First-principles data

Formula & Space group & Case & Theory & Remark & Calculated smallest direct gap [eV] & lab value \\
\hline
Fr$_{3}$Cs$_{3}$H$_{2}$Br$_{4}$ & C2/m & - & r2SCANh & - & 3.772 & - \\
TiO$_{2}$ (titanium dioxide) & P2$_{1}$/c & - & r2SCAN+rVV10 & - & 3.801 & TiO2 (anatase, I41/amd): smallest direct gap 3.5 eV \\
AlB2N3 & P3m1 & at 4.5 GPa & HSE06 hybrid DFT & - & 5.795 & - \\
LiO & P-6m2 & - & r2SCAN0 & - & 5.840 & LiO (P63/mmc): optical gap 3.0 eV (powder, 295 K, UV/Vis diffuse reflectance) \\
SnHgS$_{2}$ & P3m1 & - & HSE06 hybrid DFT & doubtful: two programs disagree under PBEsol & 1.125 & - \\
Cd$_{2}$Be$_{3}$S$_{2}$Te$_{3}$ & R3m & - & HLE17 & - & 0.954 & - \\
SrOCl & C2/m & same cell size and shape as CaOCl & HSE06+D3 & - & 5.441 & - \\
Zn2Cd4SeTe5 & P3m1 & -3% biaxial strain in the (0001) plane & BEEF-vdW & - & 0.333 & - \\
ordered Cd$_{0.75}$Zn$_{0.25}$S & P$\bar{4}$3m & under 3 GPa & B3LYP & - & 2.760 & - \\
CuPt-ordered Ga$_{0.5}$Al$_{0.5}$As & - & (0001) in-plane biaxial strain of -1.5% & HSE12s & - & 2.014 & - \\
Sr$_{2}$PbO$_{4}$ (strontium orthoplumbate) & P2$_{1}$/m & under 4 GPa & DD-PBE0+SOC & - & 4.069 & Sr2PbO4 (orthorhombic Pbam) at ambient pressure: band gap 1.75 eV (powder, 300 K, UV-Vis diffuse reflectance) \\
LiSc$_{2}$TaO$_{6}$ & R3 & (0001) in-plane biaxial strain of +2.25% & GW (G0W0@PBEsol) & - & 6.177 & - \\